Computed values

SbInSe₃ (R3c, #161) by GGA-PBEsol (remark: without LO-TO splitting) -> highest Γ-point phonon frequency 192 1/cm
NiS₂ (Pnnm, #58) by GGA-PBEsol (remark: without LO-TO splitting) -> highest Γ-point phonon frequency 415 1/cm; vs lab value: NiS2 (Pa-3): highest zone-centre phonon 490 cm⁻¹ (Raman)
Hg₅Se₂Te₃ (R3m, #160), +1.5% uniaxial strain along [1-100], other dimensions held by Stillinger-Weber (force field) (remark: without LO-TO splitting) -> highest Γ-point phonon frequency 203 1/cm
VWMoRu (F4̄3m, #216) by PET-OMAD-S (machine-learned potential) (remark: without LO-TO splitting) -> highest Γ-point phonon frequency 239 1/cm
InGa₂AlN₂Sb₂ (Pm, #6) by r²SCAN (remark: without LO-TO splitting) -> highest Γ-point phonon frequency 804 1/cm
AgHg2InS4 (I-42m) by SOGGA (remark: without LO-TO splitting) -> highest Γ-point phonon frequency 301 1/cm
BaAuSn (P63/mmc) by MACE-MPA-0 (machine-learned potential) (remark: without LO-TO splitting) -> highest Γ-point phonon frequency 122 1/cm
Mg2La2Li2Si3Ge (C2) by GGA-PBEsol (remark: without LO-TO splitting) -> highest Γ-point phonon frequency 403 1/cm
Sr₅Mg (P4/mmm, #123) by PET-OMat-S (machine-learned potential) (remark: without LO-TO splitting) -> highest Γ-point phonon frequency 156 1/cm
3R-NbS₂ (R3m, #160), -0.5% biaxial strain in the (0001) plane by GFN1-xTB (tight binding) (remark: doubtful: it relaxed to a cell whose proportions differ from the given one's by over 8%; without LO-TO splitting) -> highest Γ-point phonon frequency 346 1/cm; vs lab value: unstrained NbS2 (3-layer polytype, R3m): highest zone-centre phonon 450 cm⁻¹ (Raman spectroscopy)
Mo2AlRh (P4/mmm) by PET-MAD-S 1.6 (machine-learned potential) (remark: without LO-TO splitting) -> highest Γ-point phonon frequency 328 1/cm
Rh2CuAl (P4/mmm) by MACE-MPA-0 (machine-learned potential) (remark: without LO-TO splitting) -> highest Γ-point phonon frequency 282 1/cm